LaPdTe (space group P63/mmc) by GGA-PBE -> volume 25.7 Å³/atom
LuCrSe3 (space group Fddd) by r2SCAN+rVV10 -> calculated band gap 1.07 eV
CaNi3Mn4O12 (space group R3) by r2SCAN meta-GGA -> volume 9.8 Å³/atom
Ba3CuCoVO8 (space group Cm) by r2SCAN meta-GGA -> density 5.50 g/cm³, energy above competing phases 84 meV/atom, cohesive energy 5.38 eV/atom
K2CuAuCl6 (space group P21/c) by HSEsol -> calculated band gap 1.28 eV
zinc-blende MgSe (space group F-43m) by G0W0@r2SCAN, before the exciton -> calculated band gap by G0W0, before the exciton 4.63 eV
KAuS (space group Cmcm) by HSEsol -> calculated least direct gap 3.12 eV, density 5.47 g/cm³, energy above competing phases 5 meV/atom
cubic FeGe by GGA-PBE -> density 8.41 g/cm³, energy above competing phases 38 meV/atom, cohesive energy 4.41 eV/atom, states at Fermi level 0.83 per eV per atom
MgAl2S4 (space group P3m1), non-spin-polarized by r2SCAN meta-GGA -> volume 20.3 Å³/atom; vs experiment: MgAl2S4 (Pnma): volume = 19.10 Å³/atom (diffraction)
V4NiZnB4 (space group Pmm2) by r2SCAN meta-GGA -> net magnetic moment 0.00 μB/atom
CsAgBTe2 (space group C222) by HSE06 hybrid DFT -> calculated band gap 2.17 eV
Li2InGa (space group P63/mmc) by r2SCAN meta-GGA -> density 4.27 g/cm³, cohesive energy 2.41 eV/atom, states at Fermi level 0.097 per eV per atom
CsBF4 (space group I41/amd) by r2SCAN0 -> calculated band gap 11.50 eV
K2CuCrF6 (space group Fm-3m) by r2SCAN+U -> formation energy -2.73 eV/atom
KAgCl2F (space group P4/mmm) by r2SCAN meta-GGA -> volume 22.2 Å³/atom
TlNbO4 (space group C2/c) by r2SCAN meta-GGA -> volume 12.8 Å³/atom